DFT results

Formula  Space group  System  Theory  Remark  Result  measured
Ti3Pt2NiSi3  Cc  -  SevenNet-l3i5 (machine-learned potential)  -  G_Hill 50.41 GPa; E_VRH 137.5 GPa; maximum zone-centre vibrational frequency of the computational cell 337.9 cm-1; E − E(Imm2 ordering) 0.328 meV/atom; νH 0.364; polycrystalline longitudinal sound velocity 5.521 km s⁻¹  -
Co7Al  #225  -  r²SCAN  doubtful  G_Hill 65.04 GPa; E_VRH 175.4 GPa; νH 0.348  -
Nb4GaC3  #194  -  PET-MAD-S 1.6 (machine-learned potential)  -  G_Hill 111.2 GPa; E_VRH 281.1 GPa; c11 321.8 GPa; c12 121.7 GPa; c13 139.2 GPa; c33 345.1 GPa  -
LiTaOsSn  F-43m  -  PET-OMAD-S (machine-learned potential)  -  G_Hill 68.83 GPa; E_VRH 183.1 GPa; c11 232.3 GPa; c12 152.8 GPa; c44 99.39 GPa; νH 0.330  -
Sc2Rh4ZnAl  R-3m  on the lattice of Sc2Rh4ZnSn  PET-OMat-S (machine-learned potential)  -  G_Hill 58.40 GPa; E_VRH 151.1 GPa; c11 199.5 GPa; c12 83.77 GPa; c13 82.76 GPa; c33 199.7 GPa  -
Pb3Sn2MgS6  #12  -  PET-OMAD-S (machine-learned potential)  -  G_Hill 25.15 GPa; E_VRH 65.37 GPa; νH 0.300; polycrystalline longitudinal sound velocity 3.740 km s⁻¹; polycrystalline shear wave velocity 2.000 km s⁻¹; Debye temperature (elastic) 231.6 K  -
ZrPtAl  #189  -  PET-OMAD-S (machine-learned potential)  -  G_Hill 35.39 GPa; E_VRH 98.42 GPa; c11 208.4 GPa; c12 94.64 GPa; c13 146.8 GPa; c33 153.6 GPa  -
Pb4MnSe4Te  #82  -  PET-OMat-S (machine-learned potential)  -  G_Hill 13.03 GPa; E_VRH 34.44 GPa; c11 59.39 GPa; c12 26.30 GPa; c13 23.51 GPa; c33 35.02 GPa  -
Sc3RhIr2Ge3  #38  -  SevenNet-l3i5 (machine-learned potential)  -  G_Hill 40.73 GPa; E_VRH 111.7 GPa; νH 0.371; polycrystalline longitudinal sound velocity 4.631 km s⁻¹; polycrystalline shear wave velocity 2.098 km s⁻¹; Debye temperature (elastic) 275.3 K  -
TiCuAl  #74  -  EAM (force field)  -  G_Hill 29.94 GPa; E_VRH 80.95 GPa; νH 0.352; polycrystalline longitudinal sound velocity 5.100 km s⁻¹; polycrystalline shear wave velocity 2.438 km s⁻¹; Debye temperature (elastic) 329.5 K  -
Mg4La2AuAg  Pm  -  PET-OMat-S (machine-learned potential)  -  G_Hill 20.68 GPa; E_VRH 54.27 GPa; maximum zone-centre vibrational frequency of the computational cell 240.9 cm-1; total energy minus that of the Amm2 configuration in which 67% of pairs are unlike -0.761 meV/atom; νH 0.312; polycrystalline longitudinal sound velocity 3.669 km s⁻¹  -
K2ZnCl4  #12  -  SevenNet-0+D3(BJ) (machine-learned potential)  -  G_Hill 9.59 GPa; E_VRH 25.07 GPa; νH 0.307; polycrystalline longitudinal sound velocity 3.554 km s⁻¹; polycrystalline shear wave velocity 1.876 km s⁻¹; Debye temperature (elastic) 214.0 K  -
WNbSi4C6  #156  -  SevenNet-0 (machine-learned potential)  -  G_Hill 79.10 GPa; E_VRH 210.6 GPa; c11 309.5 GPa; c12 133.2 GPa; c13 153.6 GPa; c33 391.7 GPa  -
Ba4SnBr10  #87  -  PET-MAD-S 1.6 (machine-learned potential)  -  G_Hill 9.91 GPa; E_VRH 26.65 GPa; c11 48.32 GPa; c12 20.33 GPa; c13 16.99 GPa; c33 52.25 GPa  -
orthorhombic perovskite MgTiO3  Pnma  -  rigid-ion Morse (force field)  -  G_Hill 105.0 GPa; E_VRH 264.9 GPa; νH 0.262; polycrystalline longitudinal sound velocity 9.070 km s⁻¹; polycrystalline shear wave velocity 5.149 km s⁻¹; Debye temperature (elastic) 788.9 K  MgTiO3 (R-3): Debye temperature 687 K (from elastic constants, from the density and sound velocities measured by Liebermann); MgTiO3 (ilmenite structure, R-3): longitudinal speed of sound 8.38 km/s (polycrystal), transverse speed of sound 4.49 km/s (polycrystal)
NbMo3  #71  -  PET-OMat-S (machine-learned potential)  -  G_Hill 91.76 GPa; E_VRH 243.1 GPa; νH 0.324; polycrystalline longitudinal sound velocity 6.044 km s⁻¹; polycrystalline shear wave velocity 3.081 km s⁻¹; Debye temperature (elastic) 404.9 K  -